DFT results

Q: What does HSEsol give for Sb_Se in a sheet of Ga4TeSeS2 (1 in every 4 substituted)?
A: The calculated widest gap near the Fermi level is 1.373 eV, the calculated gap between filled and empty levels is 0.715 eV, the net spin moment of the cell is 1 μB and the largest spin moment on one atom is 0.252 μB.

Task: estimate the r2SCAN meta-GGA result for a neutral Fr interstitial in FrAgS (Cmcm) (24-atom cell).
Answer: calculated widest gap near the Fermi level 1.845 eV and calculated gap between filled and empty levels 0.000 eV

Q: What does r2SCAN meta-GGA give for W3MoS3Se5 (Pm, #6)?
A: The calculated widest gap near the Fermi level is 1.035 eV and the calculated gap between filled and empty levels is 1.035 eV.

Q: What does MN12-SX give for alpha-AgAlO2?
A: The calculated widest gap near the Fermi level is 2.971 eV and the calculated gap between filled and empty levels is 2.971 eV.
Experiment gives AgAlO2 (R-3m) an optical gap of 3.6 eV (powder, diffuse reflectance).

Task: estimate the r²SCANh result for scheelite-type ZrGeO4.
Answer: calculated widest gap near the Fermi level 5.492 eV and calculated gap between filled and empty levels 5.492 eV

Q: What does r2SCAN meta-GGA give for CaSnO3 (R-3, #148)?
A: The calculated widest gap near the Fermi level is 3.791 eV and the calculated gap between filled and empty levels is 3.791 eV.
In the lab, it shows a band gap of 4.4 eV (powder, optical absorption).

Task: estimate the DFT (PBEsol) result for Pt_Cu in chalcopyrite CuAlS2 (1 in every 8 substituted).
Answer: calculated widest gap near the Fermi level 1.238 eV and calculated gap between filled and empty levels 0.000 eV
Experiment gives undoped CuAlS2 (chalcopyrite, I-42d) a band gap of 3.5 eV.

Task: estimate the r²SCAN50 result for Bi_Te (site 3 of 3) in BaAg2SiSTe3 (P1, #1) (x_Bi = 5.56%) (remark: doubtful).
Answer: calculated widest gap near the Fermi level 2.791 eV and calculated gap between filled and empty levels 2.791 eV

Q: What does HSE06 hybrid DFT give for Cs2PtH4 (P42/mnm, #136)?
A: The calculated widest gap near the Fermi level is 4.386 eV and the calculated gap between filled and empty levels is 4.386 eV.

Task: estimate the r2SCAN meta-GGA result for BaIn2O4 (P21/m, #11).
Answer: calculated widest gap near the Fermi level 2.798 eV and calculated gap between filled and empty levels 2.798 eV
In experiments on BaIn2O4 (monoclinic, P21/c), the band gap is 2.8 eV (powder, diffuse reflectance).

Q: What does r²SCANh+SOC give for Sr2ZnO3 (Pnma, #62)?
A: The calculated widest gap near the Fermi level is 4.117 eV and the calculated gap between filled and empty levels is 4.117 eV.

Q: What does DFT (PBEsol) give for a neutral Sb vacancy in Al4As3Sb (Amm2) (48-atom cell)?
A: The calculated widest gap near the Fermi level is 0.618 eV and the calculated gap between filled and empty levels is 0.000 eV.

Task: estimate the HSE06 hybrid DFT result for Pb_Sn in Ba3Sn2O7 (I4/mmm, #139) (1 in every 4 substituted).
Answer: calculated widest gap near the Fermi level 2.819 eV and calculated gap between filled and empty levels 2.819 eV

Task: estimate the r²SCAN+D3(BJ) result for Ag substituting for Cd in Cd2OSe (I-42d) (1 in 16).
Answer: calculated widest gap near the Fermi level 0.204 eV and calculated gap between filled and empty levels 0.204 eV

Q: What does HSE06 hybrid DFT give for Ga_In^{0} in In2Ga3As4Sb (I-4m2, #119) (30-atom supercell)?
A: The calculated widest gap near the Fermi level is 0.381 eV and the calculated gap between filled and empty levels is 0.381 eV.

Q: What does HSE06 hybrid DFT give for NaBa4CuC2O10 (I-42m, #121)?
A: The calculated widest gap near the Fermi level is 2.856 eV and the calculated gap between filled and empty levels is 2.856 eV.

Task: estimate the DFT-LDA result for a neutral Ga-on-Y antisite (site 1 of 2) in YGaO3 (C2/c) (40-atom cell).
Answer: calculated widest gap near the Fermi level 2.715 eV and calculated gap between filled and empty levels 2.715 eV

Task: estimate the r²SCAN+D3(BJ) result for V_Sb^{0} in Bi2Sb2SeTe5 (C2/m, #12) (40-atom supercell).
Answer: calculated widest gap near the Fermi level 0.408 eV and calculated gap between filled and empty levels 0.000 eV

Task: estimate the evGW@r²SCAN result for a neutral Ti-on-La antisite in NaLaTi2O6 (R3) (40-atom cell).
Answer: calculated widest gap near the Fermi level 2.772 eV and calculated gap between filled and empty levels 2.225 eV

Q: What does DD-r²SCANH give for Cl_F (next to 1 Mg and 2 Mn) in MgMnF4 (P21/c, #14) (1 in every 24 substituted)?
A: The calculated widest gap near the Fermi level is 8.573 eV, the calculated gap between filled and empty levels is 8.573 eV, the net spin moment of the cell is 0.000 μB and the largest spin moment on one atom is 4.535 μB.

Q: What does DFT (PBEsol) give for a sheet of ZnB2C8N8?
A: The calculated widest gap near the Fermi level is 5.149 eV and the calculated gap between filled and empty levels is 5.149 eV.

Task: estimate the N12 result for Ag2GeS3 (Cc, #9).
Answer: calculated widest gap near the Fermi level 0.546 eV and calculated gap between filled and empty levels 0.546 eV
As measured, Ag2GeS3 (Cmc21) has a band gap of 2.04 eV (powder, UV-vis diffuse reflectance).

Task: estimate the MS0 result for V_Sr^{0} (11-fold site) in Sr2Mg2Sb3 (P-1, #2) (28-atom supercell).
Answer: calculated widest gap near the Fermi level 0.580 eV and calculated gap between filled and empty levels 0.000 eV

Q: What does DD-r²SCANH give for Hg_Mg^{0} (site 2 of 2) in Mg2Cd3HgS6 (Cm, #8) (36-atom supercell)?
A: The calculated widest gap near the Fermi level is 2.827 eV and the calculated gap between filled and empty levels is 2.827 eV.